Computed values

Fe3Co3Pt2 [Fmmm], -0.75% biaxial strain in the (010) plane; SevenNet-l3i5 (machine-learned potential); volume: 12.3 A^3/atom
Bi2AlS4I [C2/m, No. 12], biaxially strained by -1% in the (001) plane; PET-MAD-S 1.6 (machine-learned potential); volume: 25.8 A^3/atom
Cr5Fe [Cmmm, No. 65]; DFT-PBEsol (remark: doubtful: two programs disagree under PBEsol); volume: 11.1 A^3/atom
manganese tetraboride (MnB4) [Pnnm, No. 58], biaxially strained by +1% in the (100) plane; PET-OMat-S (machine-learned potential); volume: 7.3 A^3/atom [experimental value: unstrained MnB4 (C2/m): volume 7.33 Å³/atom (diffraction)]
RhCo3Al4 [P4/mmm, No. 123], uniaxial [001] strain of +0.75%; DFT (r2SCAN); volume: 11.8 A^3/atom
TiTa7 [P4/mmm, No. 123], uniaxial [001] strain of +2%; DFT-PBEsol; volume: 17.6 A^3/atom
ordered Cd0.25Zn0.75O [P-4m2, No. 115]; DFT (LDA); volume: 12.3 A^3/atom
CaNiO2 [Pmmn, No. 59], at 2 GPa; DFT-PBEsol; volume: 10.8 A^3/atom